Computed values

Task: estimate the r2SCAN+rVV10 result for monoclinic Li2Si6O13 (No. 5) (remark: without LO-TO splitting).
Answer: maximum zone-center phonon frequency (no LO-TO splitting) 1218 cm⁻¹

Q: What does r2SCAN give for trigonal Li4(BH4)Cl3 (No. 159) (remark: without LO-TO splitting)?
A: The maximum zone-center phonon frequency (no LO-TO splitting) is 2479 cm⁻¹.

Q: What does r2SCAN+rVV10 give for tetragonal LuOBr (No. 129) (remark: without LO-TO splitting)?
A: The maximum zone-center phonon frequency (no LO-TO splitting) is 585 cm⁻¹.

Q: What does r2SCAN give for monoclinic Sr3W2O9 (No. 15) (remark: without LO-TO splitting)?
A: The maximum zone-center phonon frequency (no LO-TO splitting) is 895 cm⁻¹.

Experimentally, PbF2 (Fm-3m) has a highest zone-centre phonon of 257 cm⁻¹ (300 K, Raman scattering).
Q: What does r2SCAN+rVV10 give for trigonal PbF2 (No. 164) (remark: without LO-TO splitting)?
A: The maximum zone-center phonon frequency (no LO-TO splitting) is 277 cm⁻¹.

Q: What does r2SCAN give for tetragonal KNa2Ag2Cl5 (No. 139) (remark: without LO-TO splitting)?
A: The maximum zone-center phonon frequency (no LO-TO splitting) is 258 cm⁻¹.

Task: estimate the r2SCAN+rVV10 result for tetragonal CsBiBr4 (No. 125) (remark: without LO-TO splitting).
Answer: maximum zone-center phonon frequency (no LO-TO splitting) 152 cm⁻¹

When HgZn(SCN)4 (I-4) is measured, the highest zone-centre phonon is 2158 cm⁻¹ (powder, FTIR absorption).
Task: estimate the r2SCAN result for tetragonal HgZn(SCN)4 (No. 82) (remark: without LO-TO splitting).
Answer: maximum zone-center phonon frequency (no LO-TO splitting) 2220 cm⁻¹